First-principles data

Task: estimate the PET-MAD-S 1.6 (machine-learned potential) result for GeO2 [I-4m2].
Answer: mean atomic volume 17.0 Å^3/atom
Experimentally, GeO2 (P42/mnm) has a volume of 9.21 Å³/atom (diffraction).

Task: estimate the SCAN result for ZnHgCdSe3 [P3m1] (remark: doubtful: it includes the strain energy of another functional's geometry).
Answer: formation energy per atom -0.54 eV atom⁻¹

Q: What does GGA-PBEsol give for half-Heusler yttrium platinum bismuthide?
A: The a is 6.649 Å, the density is 11.14 g/cm^3, the mean nearest-neighbour distance is 2.879 Å, the shortest Pt–neighbor distance in the first coordination shell is 2.879 Å and the distance from Pt to its farthest first-shell neighbor is 2.879 Å.
Experimentally, YPtBi (F-43m) has a = 6.65 Å (half-Heusler, powder X-ray diffraction).

Q: What does MACE-MPA-0 (machine-learned potential) give for TiN [Fm-3m] (on the lattice of HfN)?
A: The bulk modulus K is 118 GPa.
When unstrained TiN (cubic, Fm-3m) is measured, the bulk modulus is 325 GPa.

Q: What does revPBE give for VNbC2 [P-6m2] (-3% biaxial strain in the (0001) plane)?
A: The mean atomic volume is 9.9 Å^3/atom.

Task: estimate the PET-OMat-S (machine-learned potential) result for PdFe2Ru [P4/mmm].
Answer: formation energy per atom 0.13 eV atom⁻¹

Q: What does PET-OMat-S (machine-learned potential) give for Sr2MnO4 [I4/mmm] (+1% uniaxial strain along [110])?
A: The mean atomic volume is 13.5 Å^3/atom.
Experimentally, unstrained Sr2MnO4 (I4/mmm) has a volume of 12.80 Å³/atom (diffraction).

Q: What does PBE+D3(BJ) give for CuSe (copper(II) selenide) [P4/nmm]?
A: The a is 3.709 Å, the c is 5.237 Å, the density is 6.570 g/cm^3, the mean nearest-neighbour distance is 2.425 Å, the shortest Se–neighbor distance in the first coordination shell is 2.425 Å and the distance from Se to its farthest first-shell neighbor is 2.425 Å.
As measured, CuSe (klockmannite, P63/mmc) has a density of 5.99 g/cm³ (natural mineral).